First-principles data

Task: estimate the DFT (r2SCAN) result for O2SnZn (#156).
Answer: calculated smallest direct gap 0.759 eV

Q: What does hybrid DFT (HSE06) give for YPaO4 (I41/amd) (+4.5% biaxial strain in the (001) plane)?
A: The calculated smallest direct gap is 4.173 eV.

Q: What does HSE06@PBE give for GaInO3 (#8) (-1.5% uniaxial strain along [010])?
A: The calculated bandgap energy is 2.76 eV.
In experiments on unstrained GaInO3 (β-Ga2O3 type, C2/m), the band gap is 3.3 eV (approximate).

Q: What does DFT-PBEsol give for GaIn2Lu (#123) (+1.6% uniaxial strain along [100])?
A: The mean atomic volume is 21.6 Å3/atom.

Task: estimate the rev-vdW-DF2 result for lithium indium telluride (#160).
Answer: heat of formation -0.55 eV atom⁻¹

Q: What does DFT-PBEsol give for BST50 (#160) (+2% biaxial strain in the (0001) plane)?
A: The mean atomic volume is 12.7 Å3/atom.

Task: estimate the DFT-PBE result for CoGa12Lu4 (#229).
Answer: length of lattice vector a 8.489 Å

Q: What does DFT-PBEsol give for SeSn3Te2 (#164)?
A: The mean atomic volume is 29.4 Å3/atom.

Q: What does DFT-PBE give for B2 ErZn (-2% uniaxial strain along [110])?
A: The magnetic moment per atom is 1.19 Bohr magnetons per atom.

Q: What does WC give for antifluorite K2Se (Fm-3m)?
A: The mean atomic volume is 36.8 Å3/atom.
Experimentally, K2Se (Fm-3m) has a volume of 37.69 Å³/atom (diffraction).

Task: estimate the DFT-PBEsol result for cubic STO (+2.4% uniaxial strain along [110], other dimensions held) (remark: without LO-TO splitting).
Answer: ω_max(Γ) 519 1/cm
Measurements on unstrained SrTiO3 (cubic perovskite, Pm-3m) find a highest zone-centre phonon of 544 cm⁻¹ (single crystal, 300 K, infrared ellipsometry).

Q: What does SevenNet-l3i5 (machine-learned potential) give for LiO6ScZr2 (#121) (remark: without LO-TO splitting)?
A: The ω_max(Γ) is 813 1/cm.

Task: estimate the DFT-PBE result for an ultrathin sheet of ReSSe.
Answer: vacuum work function 4.28 eV

Task: estimate the GFN1-xTB (tight binding) result for GaAl5P3As3 (P3m1).
Answer: incompressibility 67 GPa

Q: What does PET-OMat-S (machine-learned potential) give for W (Im-3m)?
A: The vL (polycrystal) is 5.057 km/s, the vt (polycrystal) is 2.743 km/s and the θD from elastic constants is 360.3 K.
In experiments on it, the longitudinal speed of sound is 5410 m/s (polycrystal, drawn), the transverse speed of sound is 2890 m/s (298 K, annealed) and the Debye temperature is 310 K (3-layer polytype, calorimetric, fitted where Cm = half of 3R).

Task: estimate the PET-OMat-S (machine-learned potential) result for thorium monosilicide (#194).
Answer: mean atomic volume 33.4 Å3/atom
When ThSi (Pnma) is measured, the volume is 24.08 Å³/atom (diffraction).

Task: estimate the DFT (r2SCAN) result for GeHfO8Sn2 (#47).
Answer: calculated smallest direct gap 1.965 eV

Task: estimate the MACE-MPA-0 (machine-learned potential) result for double perovskite barium magnesium tungstate (-1.5% uniaxial strain along [001]).
Answer: strain energy 1.377 meV/atom and σ (uniaxial, tension positive) -2.163 GPa

Q: What does DFT-PBEsol give for AlBaLaO4 (#107)?
A: The static dielectric constant κ is 27.3.

Task: estimate the DFT-PBE result for AlMn2Sb (#4) (-1.6% biaxial strain in the (100) plane).
Answer: mean atomic volume 14.9 Å3/atom

Q: What does rigid-ion Morse (force field) give for BaCa2O12SrTi4 (#139) (+2% biaxial strain in the (001) plane)?
A: The strain energy is 7.474 meV/atom and the mean in-plane stress (negative in compression) is 4.855 GPa.

Q: What does PET-OMAD-S+D3(BJ) (machine-learned potential) give for GeHfN4Si (#8)?
A: The mean atomic volume is 10.4 Å3/atom.

Q: What does PET-OMAD-S+D3(BJ) (machine-learned potential) give for fluorite-type barium chloride?
A: The θD from elastic constants is 156.8 K.

Task: estimate the PBE+D3(BJ) result for S5SeSn3 (#156) (+1.5% biaxial strain in the (0001) plane).
Answer: strain energy 4.278 meV/atom and mean in-plane stress (negative in compression) 1.979 GPa